DFT results

Task: estimate the MVS result for tantalum replacing tin (Ta_Sn) in Ca2SnO4 (space group Pbam, orthorhombic) (1 in 4).
Answer: theoretical maximum gap around the Fermi energy 3.466 eV and theoretical energy gap between occupied and unoccupied states 0.000 eV
When undoped Ca2SnO4 (Pbam) is measured, the band gap is 5.05 eV.

Q: What does r²SCAN give for a neutral oxygen monovacancy (v_O) (4-fold site) in Li2BaMnV2O8 (space group P-3, trigonal) (42-atom cell)?
A: The theoretical maximum gap around the Fermi energy is 1.133 eV and the theoretical energy gap between occupied and unoccupied states is 1.133 eV.

Task: estimate the HSE06+D3(BJ) result for selenium replacing sulfur (Se_S) (site 3 of 5) in ordered Zr0.2Ti0.8S2 (space group P-3m1, trigonal) (1 in 30).
Answer: theoretical maximum gap around the Fermi energy 0.492 eV and theoretical energy gap between occupied and unoccupied states 0.492 eV

Q: What does HISS give for magnesium replacing titanium (Mg_Ti) in MnTiVSe4 (space group P1, triclinic) (1 in 4)?
A: The theoretical maximum gap around the Fermi energy is 1.632 eV, the theoretical energy gap between occupied and unoccupied states is 1.632 eV, the net spin magnetisation per cell is 0.000 μ_B and the largest single-site spin moment (m_max) is 4.638 μ_B.

Task: estimate the r²SCAN result for CaWO4 (space group C2/c).
Answer: theoretical maximum gap around the Fermi energy 4.489 eV and theoretical energy gap between occupied and unoccupied states 4.489 eV

Task: estimate the HSE result for germanium replacing gallium (Ge_Ga) (site 2 of 2) in InGa2Al3Sb6 (space group Cm, monoclinic) (1 in 6).
Answer: theoretical maximum gap around the Fermi energy 0.642 eV and theoretical energy gap between occupied and unoccupied states 0.000 eV

Q: What does r²SCAN give for tin replacing bismuth (Sn_Bi) in BaBi2Al2O7 (space group R32, rhombohedral) (1 in 8)?
A: The theoretical maximum gap around the Fermi energy is 2.046 eV and the theoretical energy gap between occupied and unoccupied states is 1.218 eV.

Q: What does r²SCAN+rVV10 give for a neutral selenium monovacancy (V_Se) (site 6 of 6) in MgCd2Se3 (space group Cm, monoclinic) (24-atom cell)?
A: The theoretical maximum gap around the Fermi energy is 1.542 eV and the theoretical energy gap between occupied and unoccupied states is 1.542 eV.

Q: What does HSE give for a neutral selenium monovacancy (V_Se) in ordered Sn0.5Ge0.5Se2 (space group P-42c, tetragonal) (24-atom cell)?
A: The theoretical maximum gap around the Fermi energy is 1.370 eV and the theoretical energy gap between occupied and unoccupied states is 1.370 eV.

Q: What does r²SCAN+D3(BJ) give for Cd4GeSe6 (space group Cc, monoclinic)?
A: The theoretical maximum gap around the Fermi energy is 1.220 eV and the theoretical energy gap between occupied and unoccupied states is 1.220 eV.
Experimentally, it has a band gap of 1.77 eV (single crystal, direct, photocurrent quantum yield spectra).

Task: estimate the r²SCAN result for ordered WSe1.5Te0.5 (space group Pmm2, orthorhombic).
Answer: theoretical maximum gap around the Fermi energy 1.041 eV and theoretical energy gap between occupied and unoccupied states 1.041 eV

Q: What does r²SCAN give for ordered Mg0.25Zn0.75O (space group Pmc21, orthorhombic)?
A: The theoretical maximum gap around the Fermi energy is 1.770 eV and the theoretical energy gap between occupied and unoccupied states is 1.770 eV.
Measurements on Mg0.25Zn0.75O (alloy, P63mc) find a band gap of 3.83 eV (film, optical absorption).

Q: What does HSE06@PBE give for orthorhombic KCNS?
A: The theoretical maximum gap around the Fermi energy is 5.237 eV and the theoretical energy gap between occupied and unoccupied states is 5.237 eV.

Task: estimate the r²SCAN result for ordered BaZr0.5Ti0.5N2 (space group P4mm, tetragonal).
Answer: theoretical maximum gap around the Fermi energy 1.187 eV and theoretical energy gap between occupied and unoccupied states 1.187 eV

Task: estimate the DD-RSH-CAM result for bismuth replacing titanium (Bi_Ti) in ilmenite NiTiO3 (space group R-3, rhombohedral) (1 in 8) (remark: not the ground state).
Answer: theoretical maximum gap around the Fermi energy 1.869 eV, theoretical energy gap between occupied and unoccupied states 1.582 eV, net spin magnetisation per cell 15 μ_B and largest single-site spin moment (m_max) 1.836 μ_B

Task: estimate the GGA-PBEsol result for a neutral oxygen monovacancy (V_O) (5-fold site) in CsSr2Nb3O10 (space group P4/mmm, tetragonal) (32-atom cell) (remark: doubtful).
Answer: theoretical maximum gap around the Fermi energy 1.840 eV

Task: estimate the HSE result for gallium replacing cadmium (Ga_Cd) in chalcopyrite CdSiP2 (25% Ga).
Answer: theoretical maximum gap around the Fermi energy 1.212 eV and theoretical energy gap between occupied and unoccupied states 0.000 eV
Measurements on undoped CdSiP2 (chalcopyrite, I-42d) find a band gap of 2.3 eV.

Task: estimate the TASK result for V substituting for W in WMoS4 (space group Amm2) (25% V).
Answer: theoretical maximum gap around the Fermi energy 0.911 eV and theoretical energy gap between occupied and unoccupied states 0.000 eV
In the lab, undoped WMoS4 (alloy, P63/mmc) shows a band gap of 1.4 eV (photoluminescence at ambient conditions).

Task: estimate the HSE result for Rb5AgO2Te (space group P4/mmm, tetragonal).
Answer: theoretical maximum gap around the Fermi energy 2.387 eV and theoretical energy gap between occupied and unoccupied states 2.387 eV

Q: What does HSE give for BaCO3 (space group Imm2, orthorhombic)?
A: The theoretical maximum gap around the Fermi energy is 6.029 eV and the theoretical energy gap between occupied and unoccupied states is 6.029 eV.

Task: estimate the HSE result for P substituting for O (site 2 of 4) in Bi2Al4O9 (space group Pbam) (1 in 18) (remark: doubtful: a hybrid seldom loses a moment, so this one has probably kept a false state from its start).
Answer: theoretical maximum gap around the Fermi energy 2.020 eV, theoretical energy gap between occupied and unoccupied states 0.000 eV, net spin magnetisation per cell 0.000 μ_B and largest single-site spin moment (m_max) 0.000 μ_B

Task: estimate the HSE result for InGa2P3 (space group P2, monoclinic).
Answer: theoretical maximum gap around the Fermi energy 2.026 eV and theoretical energy gap between occupied and unoccupied states 2.026 eV

Q: What does GGA-PBEsol give for MgCd2STe2 (space group Cm)?
A: The theoretical maximum gap around the Fermi energy is 0.966 eV and the theoretical energy gap between occupied and unoccupied states is 0.966 eV.

Q: What does DD-r²SCANH give for a neutral Se-on-S antisite (site 1 of 2) in Se2S (space group P1) (36-atom cell)?
A: The theoretical maximum gap around the Fermi energy is 2.340 eV and the theoretical energy gap between occupied and unoccupied states is 2.340 eV.